{"formula": "GaTe", "case": "sheet, +6% uniaxial strain in its plane, at right angles to a shortest lattice vector, other dimensions held", "xc": "HSE06@PBE", "conduction band minimum below the vacuum level [eV]": 4.05}
{"formula": "SnHfLaNaO6", "sg": "I-4, no. 82", "case": "-1.6% uniaxial deformation along [110]", "xc": "DFT (PBEsol)", "hole effective mass m_h* harmonically averaged over directions [m₀]": 1.658, "energy relative to the unstrained structure [meV atom⁻¹]": 2.734, "uniaxial stress (tension positive) [GPa]": -4.044}
{"formula": "BaSrZr2O6", "sg": "Fm-3m", "case": "on the lattice of BaSrTi2O6", "xc": "DFT (PBEsol)", "mean NN distance [angstrom]": 2.129, "average distance from the Zr site to its 6 nearest neighbors [angstrom]": 1.966}
{"formula": "Zn2SrGe2", "sg": "I4/mmm, no. 139", "case": "biaxial ε_∥ = -2%, (001) plane", "xc": "r2SCAN meta-GGA", "strain along the (001) plane normal [%]": 1.633}
{"formula": "orthorhombic TiGdO3", "xc": "PBE+U", "maximum spin magnetic moment on a single atom [Bohr magnetons]": 6.800}
{"formula": "rhombohedral MoS2", "xc": "DFT-LDA", "average volume per atom [Å3/atom]": 16.8, "experiment": "volume = 17.68 Å³/atom (diffraction)"}
{"formula": "AlGaInAs3", "sg": "P3m1, no. 156", "xc": "GFN1-xTB (tight binding)", "average volume per atom [Å3/atom]": 23.8}
{"formula": "Sc2LuLaO6", "sg": "I-42m, no. 121", "xc": "MACE-MPA-0 (machine-learned potential)", "remark": "without LO-TO splitting", "highest-frequency Γ mode without LO–TO splitting [cm⁻¹]": 760}
{"formula": "ordered W0.75Mo0.25S1.75Te0.25", "case": "freestanding sheet, ε_biax = -1.2% in plane", "xc": "r2SCAN meta-GGA", "remark": "doubtful", "conduction band minimum below the vacuum level [eV]": 3.55}
{"formula": "Mo4CrTaN6", "sg": "P3m1, no. 156", "xc": "PET-OMat-S (machine-learned potential)", "bulk modulus [GPa]": 316}
{"formula": "BiAgCs2Br6", "sg": "P4/mmm, no. 123", "case": "P4/mmm-ordered, unlike-pair fraction 67%", "xc": "DFT (PBEsol)", "energy relative to the Fm-3m ordering [meV atom⁻¹]": 33.31}
{"formula": "AlB3N3P", "sg": "Cm, no. 8", "case": "biaxial ε_∥ = +3%, (001) plane", "xc": "GFN1-xTB (tight binding)", "remark": "doubtful", "electron effective mass m* [m₀]": 0.75}
{"formula": "V2N", "sg": "P-3m1, no. 164", "case": "at the lattice parameters of Ta2N", "xc": "DFT (PBE)", "mean NN distance [angstrom]": 2.079, "average distance from the V site to its 3 nearest neighbors [angstrom]": 2.079}
{"formula": "HfSnSi2O8", "sg": "I-4m2", "case": "-1.5% biaxial strain in the (001) plane", "xc": "DFT-LDA", "energy relative to the unstrained structure [meV atom⁻¹]": 6.089, "mean in-plane stress (negative in compression) [GPa]": -6.416}
{"formula": "InCoF4", "sg": "P-43m", "xc": "LAK", "net magnetization [Bohr magnetons per atom]": 0.38}
{"formula": "RuNbSr2O6", "sg": "C2/m, no. 12", "xc": "MACE-MPA-0 (machine-learned potential)", "remark": "without LO-TO splitting", "highest-frequency Γ mode without LO–TO splitting [cm⁻¹]": 680}
{"formula": "V2ScYSi4S4", "sg": "I4mm, no. 107", "case": "biaxial ε_∥ = +2.4%, (001) plane", "xc": "DFT-LDA", "calculated VBM–CBM gap [eV]": 0.00}
{"formula": "monoclinic VAg3O4", "case": "biaxial ε_∥ = +1.5%, (001) plane", "xc": "DFT (PBE)", "hole effective mass m_h* harmonically averaged over directions [m₀]": 1.278, "energy relative to the unstrained structure [meV atom⁻¹]": 1.126, "mean in-plane stress (negative in compression) [GPa]": 0.800}
{"formula": "ScGa2AlO6", "sg": "R3", "case": "+1.2% uniaxial strain along [0001]", "xc": "DFT (PBEsol)", "hole effective mass m_h* harmonically averaged over directions [m₀]": 2.144, "energy relative to the unstrained structure [meV atom⁻¹]": 1.065, "uniaxial stress (tension positive) [GPa]": 3.129}
{"formula": "RuCo", "sg": "P4/nmm, no. 129", "xc": "WC", "net magnetization [Bohr magnetons per atom]": 0.58}
{"formula": "NbZrHfN3", "sg": "I4mm, no. 107", "case": "biaxial ε_∥ = +0.8%, (001) plane", "xc": "DFT (PBEsol)", "strain along the (001) plane normal [%]": -0.309}
{"formula": "TaGe", "sg": "F-43m", "xc": "LDA+SOC", "average DOS within approximately ±0.2 eV of the Fermi level [states/eV per atom]": 0.888, "average band velocity magnitude at E_F [10⁵ m/s]": 3.452}
{"formula": "FeSb", "sg": "P63/mmc", "case": "spins alternating (0001) planes", "xc": "r2SCAN meta-GGA", "net magnetization [Bohr magnetons per atom]": 0.00}
{"formula": "Mn2TeO6", "sg": "P42/mnm", "case": "-1% uniaxial strain along [110]", "xc": "DFT (PBEsol)", "maximum spin magnetic moment on a single atom [Bohr magnetons]": 2.902, "energy relative to the unstrained structure [meV atom⁻¹]": 1.198, "uniaxial stress (tension positive) [GPa]": -3.310}
{"formula": "ordered SrHf0.5Zr0.5O3", "sg": "I4/m, no. 87", "case": "biaxial ε_∥ = -1.5%, (001) plane", "xc": "CHGNet 0.3.0 (machine-learned potential)", "energy relative to the unstrained structure [meV atom⁻¹]": 4.865, "mean in-plane stress (negative in compression) [GPa]": -3.887}
{"formula": "ordered Mg0.25Zn0.75S0.75Se0.25", "sg": "R3m, no. 160", "case": "+1% uniaxial deformation along [1-100]", "xc": "PBE+D3(BJ)", "electron effective mass m* [m₀]": 0.17}
{"formula": "AuMnV2O7", "sg": "C2", "xc": "DFT (PBE)", "electron effective mass m* [m₀]": 1.07}
{"formula": "NbMoSi", "sg": "P-62m", "xc": "PET-OMat-S (machine-learned potential)", "Voigt–Reuss–Hill shear modulus [GPa]": 112.1, "Young's modulus E in the Hill approximation [GPa]": 285.2, "stiffness matrix element C11 [GPa]": 361.3, "stiffness matrix element C12 [GPa]": 136.8, "stiffness matrix element C13 [GPa]": 146.1, "stiffness matrix element C33 [GPa]": 299.7}
{"formula": "ordered ReS1.5Se0.5", "case": "freestanding sheet", "xc": "DFT (PBEsol)", "average DOS within approximately ±0.2 eV of the Fermi level [states/eV per atom]": 0.250}
{"formula": "Nb3SeI7", "sg": "P63mc", "case": "at 2 GPa", "xc": "PBE+D3(BJ)", "a-axis length [angstrom]": 7.461, "cell parameter along the c axis [angstrom]": 12.98, "volumetric mass density [g/cm3]": 6.612, "mean NN distance [angstrom]": 2.718, "average distance from the Nb site to its 8 nearest neighbors [angstrom]": 2.828}
{"formula": "CaCu5-type Cu5Sr", "case": "biaxial ε_∥ = -1%, (0001) plane", "xc": "DFT (PBEsol)", "strain along the (0001) plane normal [%]": 0.855}
{"formula": "ordered PtNiGe0.5Si1.5", "sg": "Pm, no. 6", "case": "biaxial ε_∥ = +2%, (010) plane", "xc": "PET-OMat-S (machine-learned potential)", "energy relative to the unstrained structure [meV atom⁻¹]": 4.893, "mean in-plane stress (negative in compression) [GPa]": 2.566}